DFT results

At the MACE-MPA-0 (machine-learned potential) level, Ni4In3Al3 [P2/m] (under uniaxial strain of +2.4% in the [100] direction) shows an E(ε) − E(0) of 5.162 meV/atom and a uniaxial stress (+ tensile, − compressive) of 4.115 GPa.

At the LDA level, SnMgSeTe [R3m] shows a V/N of 25.9 Å³/atom.

According to PET-OMat-S (machine-learned potential), ZrTi3Si3Ge [Pm] has a V/N of 16.0 Å³/atom.

According to PET-OMat-S (machine-learned potential), Pd3Ni3GeSi2 [Pm] (under uniaxial strain of +1.5% in the [100] direction) has an E(ε) − E(0) of 0.706 meV/atom and a uniaxial stress (+ tensile, − compressive) of 1.130 GPa.

According to r2SCAN, Ta2MoVC4 [C2/m] (+1% biaxial strain parallel to (001)) has an a-axis lattice constant of 10.28 Å, a cell length b of 3.133 Å, a lattice parameter c of 5.355 Å, a density of 10.90 g/cm^3, a mean nearest-neighbour (NN) spacing of 2.165 Å and a shortest center-to-vertex distance in the C coordination polyhedron of 2.147 Å.

As measured, unstrained PbSeO3 (P21/m) has a volume of 16.00 Å³/atom (diffraction). According to rev-vdW-DF2, molybdomenite (PbSeO3) (under uniaxial strain of +0.5% in the [100] direction) has a V/N of 16.0 Å³/atom.

According to rev-vdW-DF2, Pb2InPO6 [Pmm2] has a V/N of 13.7 Å³/atom.

In the lab, InAs (F-43m) shows a volume of 27.79 Å³/atom (diffraction). At the CHGNet 0.3.0 (machine-learned potential) level, InAs shows a V/N of 29.6 Å³/atom.

At the PET-MAD-S 1.6 (machine-learned potential) level, ZnRuP2 [R3m] shows a V/N of 18.7 Å³/atom.

Measurements on NaNbO3 (Pm-3m) find a volume of 12.24 Å³/atom (diffraction). According to MACE-MPA-0 (machine-learned potential), NaNbO3 [Pm-3m] has a V/N of 12.9 Å³/atom.

In the lab, unstrained BaFe2S4 (β, I4/m) shows a = 7.678, c = 5.292 Å. At the r2SCAN level, barium monoferrite (BaFe2S4) (+0.8% biaxial strain parallel to (001)) shows an a-axis lattice constant of 7.802 Å, a lattice parameter c of 5.332 Å, a density of 3.861 g/cm^3, a mean nearest-neighbour (NN) spacing of 2.377 Å, a shortest center-to-vertex distance in the Ba coordination polyhedron of 3.326 Å and a longest Ba–neighbour distance in the first coordination sphere of 4.122 Å.

According to rVV10, GeSnO2 [Cmc21] has a conduction-band effective mass of 0.43 m_e.

At the PBE+D3(BJ) level, VPtTe4 [P2/m] (+1% biaxial strain parallel to (001)) shows a V/N of 24.8 Å³/atom.

At the LDA (VWN) level, CrTiN2 [P4/mmm] (lattice fixed to that of CrZrN2) shows a near-Fermi-level density of states (DOS, window half-width ≈ 0.2 eV) of 0.467 states/eV per atom, an average Fermi velocity of 4.411 10⁵ m/s, a spin polarisation near the Fermi level of 8.31 % and a highest spin moment of any atom of 2.563 μ_B.

At the r2SCAN level, Ti5C2N3 [C2/m] (+0.5% biaxial strain parallel to (001)) shows a V/N of 9.8 Å³/atom.

According to GFN1-xTB (tight binding), HfTi3O8 [Cmmm] (under uniaxial strain of -1% in the [100] direction) has a direction-averaged hole mass mh (harmonic mean) of 0.792 m_e, an E(ε) − E(0) of 0.841 meV/atom and a uniaxial stress (+ tensile, − compressive) of -2.742 GPa.

According to LDA, RuCoNi3Al5 [Amm2] (under uniaxial strain of -3% in the [010] direction) has a near-Fermi-level density of states (DOS, window half-width ≈ 0.2 eV) of 0.611 states/eV per atom and a highest spin moment of any atom of 0.000 μ_B.

According to PBE+D3(BJ), HfSSe [P3m1] (under +2.4% shear between [11-20] and [1-100]) has an E(ε) − E(0) of 2.211 meV/atom and a shear component of the stress tensor of 1.294 GPa.

At the LDA level, a sheet of GaS shows an electron affinity (EA) of 4.23 eV.

According to RPBE, an atomically thin sheet of W2SSe3 has a direction-averaged hole mass mh (harmonic mean) of 0.440 m_e.

At the PBE level, Al2NP [R3m] (remark: without LO-TO splitting) shows an ω_max(Γ) of 628 cm-1.

At the PBE level, Sb2AlP2As [P3m1] (remark: doubtful: the gap is so narrow that the bands may be inverted) shows a direction-averaged hole mass mh (harmonic mean) of 0.498 m_e.

At the PET-OMat-S (machine-learned potential) level, BeGeP2 [I-42d] (+3% uniaxial deformation along [001], cell otherwise fixed) shows a lowest zone-center optical phonon frequency (negative if imaginary) of 139.0 cm-1.

According to PBEsol, Fe2PtCo [Cmmm] has a near-Fermi-level density of states (DOS, window half-width ≈ 0.2 eV) of 0.924 states/eV per atom, an average Fermi velocity of 3.062 10⁵ m/s, a spin polarisation near the Fermi level of -51.95 %, a highest spin moment of any atom of 2.623 μ_B, an isotropically averaged Drude plasma energy of 5.609 eV and a ⟨ρλ⟩ (orientational average) of 8.003 10⁻¹⁶ Ω m².